Computed values

At the r2SCAN level, Pd₃IrPt₂Ge₃ [Pm] (+3% biaxial strain in the (010) plane, other dimensions held) (remark: doubtful) shows an energy relative to the unstrained cell of 32.25 meV/atom.
According to MACE-MPA-0 (machine-learned potential), Nb₅Ti₃N₈ [P2/m] (-2% uniaxial strain along [010]) has a volume of 10.3 Å³ per atom.
According to PBE, PdNi₃Ge₂Si₂ [Pm] (-2% uniaxial strain along [100]) has a longest distance from Ni to its first shell of neighbours of 2.851 Å and a mean transverse strain of 0.688 %.
At the LDA level, HfSSe [P3m1] (P3m1 order with 25% unlike pairs) (remark: doubtful: it includes the strain energy of another functional's geometry) shows an energy of formation of -1.52 eV per atom.
At the PBEsol level, Na₅LiSe₆ [Amm2] shows a volume of 23.9 Å³ per atom.
At the PBE level, Li6O2ClI [P4/mmm] shows an elastic constant C33 of 75.11 GPa and an elastic constant C44 of 40.78 GPa.
According to MACE-MPA-0+D3(BJ) (machine-learned potential), YGaO₃ [P3m1] has an energy of formation of -2.75 eV per atom.
According to LDA, GaAs (+0.75% biaxial strain in the (110) plane) (remark: without LO-TO splitting) has a top optical phonon of 270 cm⁻¹. As measured, unstrained GaAs (F-43m) has a highest zone-centre phonon of 268.2 cm⁻¹ (far-infrared ellipsometry).
At the MACE-MPA-0 (machine-learned potential) level, MgAl₂TiO₆ [P4/mmm] shows a shear modulus (Hill average) of 114.0 GPa, a Young's modulus (Hill average) of 285.4 GPa, an elastic constant C11 of 354.0 GPa, an elastic constant C12 of 102.7 GPa, an elastic constant C13 of 111.4 GPa and an elastic constant C33 of 367.5 GPa.
At the r2SCAN level, Pb₄GeSn₃ [P2] (-1% uniaxial strain along [001]) shows a volume of 36.7 Å³ per atom.
According to PBEsol, CuV₂O₆ [P-1] (+0.75% biaxial strain in the (010) plane) has a longest distance from V to its first shell of neighbours of 1.984 Å.
According to GFN1-xTB (tight binding), Co7NiSi8 [R3] has a volume of 11.6 Å³ per atom.
At the AM05 level, In₂GaAs₃ [Imm2] (+2.25% shear strain between [001] and [100]) shows an energy relative to the unstrained cell of 1.649 meV/atom and a shear stress of 0.896 GPa.
At the PBEsol+D3(BJ) level, B2 MgAg [Pm-3m] (at 2 GPa) shows a density of states within about 0.2 eV of the Fermi level of 0.260 states/eV per atom and a mean Fermi velocity of 13.45 10⁵ m/s.
According to PBE0, CsCuO [Cmcm] has a calculated smallest direct gap of 3.035 eV.
At the r2SCAN level, AuCuIn4 [I422] (remark: doubtful: the k-mesh, or the interpolation on it, may be too coarse) shows a density of states within about 0.2 eV of the Fermi level of 0.347 states/eV per atom.
According to PET-MAD-S 1.6+D3(BJ) (machine-learned potential), LaNbO₄ [I4₁/a] (+1.5% biaxial strain in the (001) plane) has an energy relative to the unstrained cell of 4.496 meV/atom and a mean in-plane stress, positive in tension of 3.401 GPa.
At the GW (G0W0 from PBE) level, cubic Ca₃PCl₃ (+3.6% shear strain between [110] and [001]) shows a calculated smallest direct gap of 3.319 eV.
According to PBEsol, IrMn [P4/mmm] has a lattice constant a of 2.664 Å, a lattice constant c of 3.572 Å, a density of 16.19 g/cm³, a mean distance to the nearest neighbour of 2.596 Å, a shortest distance from Ir to its first shell of neighbours of 2.596 Å and a longest distance from Ir to its first shell of neighbours of 2.664 Å. When IrMn (P4/mmm) is measured, a = 2.726, c = 3.643 Å (diffraction).
According to PBEsol, PdNiGeSi [Pmm2] has an energy of formation of -0.41 eV per atom.
At the PBE level, SnSi₃O₈ [C2] (at 5 GPa) shows a mean electron mass of 0.62 electron masses.
According to PBE, GeSi₃O₈ [C2] (+4.5% biaxial strain in the (001) plane) has a calculated band gap of 4.35 eV.
According to PET-OMAD-S+D3(BJ) (machine-learned potential), WMoSe₄ [P-6m2] (+0.75% biaxial strain in the (0001) plane) has a lowest optical phonon at the zone centre (negative if imaginary) of 31.70 cm⁻¹.
At the PBE level, an isolated sheet of TlGaSSe (remark: doubtful) shows an electron affinity of 4.85 eV.